optB86b-vdW gives Cs5P5Se12 (space group P-4) a volume per atom of 33 Å3/atom. As measured, it has a volume of 33.46 Å³/atom (292 K, diffraction).
r²SCAN+D4 predicts that rhombohedral elemental antimony (space group R-3m) has a volume per atom of 31 Å3/atom. As measured, it has a volume of 29.96 Å³/atom (4 K, diffraction).
r²SCAN gives Cu2La (space group P6/mmm) a volume per atom of 21 Å3/atom. When it is measured, the volume is 20.76 Å³/atom (diffraction).
HSE06+D3 predicts that orthorhombic YbFO has a volume per atom of 11 Å3/atom. As measured, YbFeO3 (Pnma) has a volume of 11.01 Å³/atom (diffraction).
optB88-vdW gives iseite (Mo3Mn2O8) a volume per atom of 11 Å3/atom. Measurements on it find a volume of 11.48 Å³/atom (293 K, diffraction).
MS2 predicts that zirconium silicon sulfide (space group P4/nmm) has a volume per atom of 17 Å3/atom. As measured, it has a volume of 16.86 Å³/atom (diffraction).
r²SCAN+rVV10 gives Pt3Er (space group Pm-3m) a volume per atom of 17 Å3/atom. In the lab, it shows a volume of 16.63 Å³/atom (diffraction).
optB86b-vdW gives rhombohedral germanium monotelluride a volume per atom of 27 Å3/atom. Experiment gives GeTe (Fm-3m) a volume of 26.81 Å³/atom (diffraction).
B3LYP gives D022 tantalum trialuminide a volume per atom of 16 Å3/atom. Experimentally, TaAl3 (I4/mmm) has a volume of 15.75 Å³/atom (293 K, diffraction).
revPBE predicts that tricalcium tungstate (space group P21/c) has a volume per atom of 13 Å3/atom. In the lab, it shows a volume of 12.91 Å³/atom (diffraction).
HSEsol predicts that stannite copper cadmium tin selenide has a volume per atom of 24 Å3/atom. In the lab, it shows a volume of 24.26 Å³/atom (diffraction).
r²SCAN+D4 gives YBCO (Ba2YCu3O7) a volume per atom of 13 Å3/atom. In experiments on it, the volume is 13.33 Å³/atom (diffraction).
rVV10 predicts that monoclinic samarium(III) oxide has a volume per atom of 15 Å3/atom. In the lab, it shows a volume of 14.97 Å³/atom (diffraction).
r²SCAN0 gives antimony selenide iodide (space group Pnma) a volume per atom of 34 Å3/atom. Experiment gives it a volume of 31.15 Å³/atom (diffraction).
r²SCAN0 predicts that CaAl2Si2O7(OH)2·H2O (space group Cmcm) has a volume per atom of 9 Å3/atom. When it is measured, the volume is 8.88 Å³/atom (295 K, diffraction).
HSE06+D3 gives alpha-CsCl (space group Pm-3m) a volume per atom of 34 Å3/atom. Experiment gives it a volume of 35.04 Å³/atom (diffraction).